Simulation summary

compound & symmetry & system & lab value & theory & remark & result \\
\hline
ZrSiC2 & P63mc, hexagonal & - & - & PBEsol & - & formation enthalpy 0.0 eV per atom \\
InZrSi2 & P4/mmm, tetragonal & in the ZrInAl2 lattice & - & LDA & doubtful & avg. Fermi velocity v_F 6.199 10⁵ m/s \\
VAg3Se4 & P-43m, cubic & - & - & PBEsol & doubtful & mean electronic dielectric constant ε_∞ 7.113; mean phonon thermal conductivity κ_ph at a temperature of 300 K 2.131 W m-1 K-1; direction-averaged lattice contribution to the thermal conductivity at 300 K with every element isotopically pure 2.139 W m-1 K-1; mean long-wavelength refractive index 2.667 \\
YSc2 & P6/mmm, hexagonal & - & - & HSE06 & - & theoretical band gap 0.0 eV \\
PbHgAg2S2Se2 & Fmm2, orthorhombic & - & - & PET-OMat-S (machine-learned potential) & - & incompressibility 44 GPa \\
AlAgMg2Se4 & I-42m, tetragonal & - & - & BEEF-vdW & - & CBM effective mass 0.18 m_0 \\
Co2Mo & Fd-3m, cubic & - & - & EAM (force field) & without LO-TO splitting & top zone-centre optical mode 419 1/cm \\
hcp Ag & P63/mmc & +2% biaxial strain in the (11-20) plane & unstrained Ag (P63/mmc): volume = 17.81 Å³/atom (diffraction) & GFN1-xTB (tight binding) & - & cell volume per atom 19 Å³ per atom \\